HSE06+D3 run on triclinic C2H6N10O2 (P-1, #2), pressurized to 3 GPa finished: unit cell dimension a = 4.654 angstrom, length of lattice vector b = 5.705 angstrom, c lattice constant = 6.497 angstrom, ρ = 2.100 g/cm^3, mean nearest-neighbour (NN) spacing = 1.205 angstrom, distance from carbon to the closest atom in its first coordination shell = 1.326 angstrom; vs measured: C2H6N10O2 (P-1): a = 4.751, b = 5.91, c = 6.702 Å (single crystal, 298 K, single-crystal X-ray diffraction, on the paper's own axes)
SevenNet-0 (machine-learned potential) run on cubic Co2ReSi (Fm-3m, #225) finished: elastic tensor component C11 = 279.2 GPa, elastic tensor component C12 = 336.0 GPa, elastic tensor component C44 = 48.73 GPa
r²SCAN run on cubic Pb3GeO5 (P-43m, #215) finished: heat of formation = -1.38 eV per atom
HSE06 run on orthorhombic In4AuAgYb2 (Amm2, #38), uniaxial strain ∥ [010]: +3%, transverse dimensions constant finished: N(E) within ~0.2 eV of E_F = 0.255 states/eV per atom
LDA run on monoclinic Mn5B2 (C2/c, #15) finished: N(E) within ~0.4 eV of E_F = 1.195 states/eV per atom, spin polarization near E_F = 4.57 %, largest atomic spin magnetic moment = 0.535 Bohr magnetons
mTASK run on tetragonal In5P2AsSb2 (I-4m2, #119) finished: calculated lowest direct bandgap = 0.589 eV
HSE06 run on YRh2B2C (I4/mmm), at 5 GPa finished: calculated band gap = 0.00 eV
HSE06+D3 run on 4H-tin(IV) sulfide, uniaxially strained by -1% along [11-20] finished: threshold energy for strong absorption (10 per micrometer) = 3.756 eV, 589 nm reflectivity = 20.37 %, real refractive index (589 nm) = 2.645, absorption index k at 589 nm = 0.000, real refractive index (193 nm) = 2.869, absorption index k at 193 nm = 1.853; vs measured: unstrained SnS2 (P-3m1): refractive index 2.16 (along c)
PBEsol+D3(BJ) run on SiSe2 (P-3m1), +2.25% biaxial strain in the (0001) plane, other dimensions held finished: electron effective mass m* = 0.34 m_e
r²SCAN run on orthorhombic AuAg3Pd4Pt (Imm2, #44) finished: largest Ag–ligand distance in the first coordination shell = 2.906 angstrom
HSE06 run on monoclinic Zr2AuAg3K4S8 (C2, #5) finished: calculated lowest direct bandgap = 2.635 eV
PBEsol run on tetragonal lanthanum oxyfluoride finished: cell volume per atom = 15.7 Å³ per atom; vs measured: volume 16.32 Å³/atom (diffraction)